Computed values

HfSnO4 (P-4m2) was studied in WC, where its theoretical lowest direct band-gap energy E_dir equals 1.746 eV. An isolated sheet of RbI was studied in DFT (LDA) (remark: without LO-TO splitting), where its highest-frequency Γ mode without LO–TO splitting equals 97 cm-1. AlScSi2O7 (No. 5) was studied in DFT-PBEsol (remark: doubtful), where its m_h* (harmonic average over directions) equals 2.721 mₑ. Hg2SeS (No. 115) was studied in DFT-PBE, where its average volume per atom equals 29.1 Å³/atom. RuTi (No. 166) was studied in PW91, where its electronic density of states near the Fermi level (within about 0.2 eV) equals 0.828 states/eV per atom and its average v_F equals 5.104 10⁵ m/s. Within DFT-PBEsol, CoAgCu (Imm2) (at 1.5 GPa) is found to have an average v_F of 2.239 10⁵ m/s, a spin polarization ratio near the Fermi energy of -76.25 % and a maximum spin magnetic moment on a single atom of 1.565 Bohr magnetons. Ni2TiSrAs2 (No. 160) was studied in DFT-PBEsol, where its electronic density of states near the Fermi level (within about 0.2 eV) equals 0.348 states/eV per atom. SnGeS2 (Pmc21) (on the lattice of SnGeSe2) was studied in rVV10, where its bulk modulus B equals 13 GPa. Al3Zr4C6 (No. 194) (+1.5% uniaxial strain along [0001]) was studied in MACE-MPA-0 (machine-learned potential), where its energy relative to the unstrained structure equals 2.746 meV atom⁻¹ and its uniaxial tensile stress (negative in compression) equals 4.702 GPa. When unstrained SiC (4H, P63mc) is measured, the hole mass is 1 m_e (300 K). Within SCAN, 4H-SiC (+1% biaxial strain in the (0001) plane) is found to have a m_h* (harmonic average over directions) of 0.580 mₑ. Within DFT-r2SCAN, Zn3HgCdSe5 (No. 44) is found to have an average electron effective mass of 0.08 mₑ. Within DFT (LDA), MgLi (Pm-3m) (on the lattice of MgAu) is found to have an electronic density of states near the Fermi level (within about 0.2 eV) of 0.381 states/eV per atom and an average v_F of 9.031 10⁵ m/s. TiZrSr2O6 (No. 225) (-2% biaxial strain in the (111) plane) was studied in rigid-ion Morse (force field), where its energy relative to the unstrained structure equals 11.16 meV atom⁻¹ and its ⟨σ_∥⟩ (tension positive) equals -6.972 GPa. Within DFT-PBE, InCo5Sr5 (No. 187) is found to have a cell parameter a of 5.697 angstrom and a unit-cell edge length c of 10.13 angstrom. TiAgCs2F6 (No. 225) was studied in r²SCAN+rVV10 (remark: doubtful: it includes the strain energy of another functional's geometry), where its formation energy equals -2.99 eV/atom. dhcp La (started as P63/mmc) was studied in rSCAN, where its electronic density of states near the Fermi level (within about 0.2 eV) equals 1.351 states/eV per atom. CaCdZnS3 (P3m1) (+2% biaxial strain in the (0001) plane, other dimensions held) was studied in DFT-PBE, where its theoretical energy gap equals 1.47 eV. Within DFT-PBE, PtRb2C2 (No. 164) (on the lattice of K2PtC2) is found to have a theoretical lowest direct band-gap energy E_dir of 1.223 eV. In the lab, MoN (P63mc) shows a shear modulus of 190 GPa (ultrasonic sound velocities). Within DFT (LDA), NiAs-type MoN (P63/mmc) is found to have an electronic density of states near the Fermi level (within about 0.2 eV) of 0.768 states/eV per atom, a polycrystalline shear modulus in the Voigt-Reuss-Hill approximation of 139.0 GPa, a second-order elastic constant C12 of 278.5 GPa, a second-order elastic constant C44 of 102.3 GPa, a S-wave velocity of the polycrystalline material of 3.850 km/s and a Debye temperature from elastic wave velocities of 602.7 K. AlGa3PAs3 (No. 160) (-1% biaxial strain in the (0001) plane) was studied in PBE+D4, where its average electron effective mass equals 0.07 mₑ. Within HSE06@PBE, Hf2LaKO6 (No. 123) is found to have a theoretical energy gap of 5.25 eV. Within non-SCC DFTB (tight binding), alpha-cristobalite SiO2 is found to have an energy difference ΔE with respect to the Ama2 phase of 0.300 meV atom⁻¹. Experiment gives unstrained TiB (Pnma) a band gap of 0 eV (a metal, no gap). Within DFT-PBE, cubic TiB (on the lattice of TiC) is found to have a theoretical energy gap of 0.00 eV. Within DFT-PBE, WSnO5 (No. 107) is found to have a calculated density of 4.771 g cm⁻³, an average distance from each atom to its closest neighbor of 1.867 angstrom, a cell parameter a of 5.331 angstrom, a unit-cell edge length c of 9.370 angstrom and a Sn-site bond length averaged over the 5 nearest neighbours of 2.005 angstrom. δ-TiN (+2% biaxial strain in the (110) plane) was studied in RPBE, where its electronic density of states near the Fermi level (within about 0.2 eV) equals 0.461 states/eV per atom, its average v_F equals 6.516 10⁵ m/s, its energy relative to the unstrained structure equals 12.39 meV atom⁻¹ and its ⟨σ_∥⟩ (tension positive) equals 10.17 GPa. Within DFT-PBE, CdTi2Si (No. 47) (+5.4% shear strain between [010] and [100]) is found to have an electronic density of states near the Fermi level (within about 0.2 eV) of 0.906 states/eV per atom, an average v_F of 2.396 10⁵ m/s, an energy relative to the unstrained structure of 11.38 meV atom⁻¹ and a τ of 4.024 GPa. Within DFT-PBE, Ga2Sc3N5 (No. 12) is found to have an average volume per atom of 10.9 Å³/atom. Hf2NiCu (Amm2) (+0.8% biaxial strain in the (010) plane) was studied in WC, where its average v_F equals 2.147 10⁵ m/s, its energy relative to the unstrained structure equals 1.587 meV atom⁻¹ and its ⟨σ_∥⟩ (tension positive) equals 1.675 GPa. Within DFT-PBEsol, Nb2TiHfN4 (No. 10) (+1.5% biaxial strain in the (001) plane) is found to have an average volume per atom of 10.6 Å³/atom. Li2Ag2OI2 (No. 139) was studied in PBEsol+D3, where its theoretical energy gap equals 0.87 eV. Within DFT-PBE, Mo3WS8 (No. 187) (-2% biaxial strain in the (0001) plane) is found to have an average electron effective mass of 0.51 mₑ. Within PBE+D3(BJ), BiAgPCl (No. 31) (-1.5% uniaxial strain along [100]) is found to have an energy relative to the unstrained structure of 0.917 meV atom⁻¹ and a uniaxial tensile stress (negative in compression) of -0.844 GPa.